GGA-PBE predicts that α-Si3N4 [P31c] (-2.4% uniaxial strain along [11-20]) has a mean atomic volume of 10.5 Å3/atom. As measured, unstrained Si3N4 (P31c) has a volume of 10.49 Å³/atom (diffraction).
PET-MAD-S 1.6 (machine-learned potential) predicts that tetragonal Ti₄CN [I4̄m2] has a mean atomic volume of 12.9 Å3/atom.
rev-vdW-DF2 gives hexagonal TaWTe₄ [P6̄m2] a mean atomic volume of 26.2 Å3/atom.
GGA-PBE predicts that rhombohedral InGaZnO₄ [R3m] (uniaxial strain ε = +2.4% along [112̄0]) has a mean atomic volume of 12.3 Å3/atom.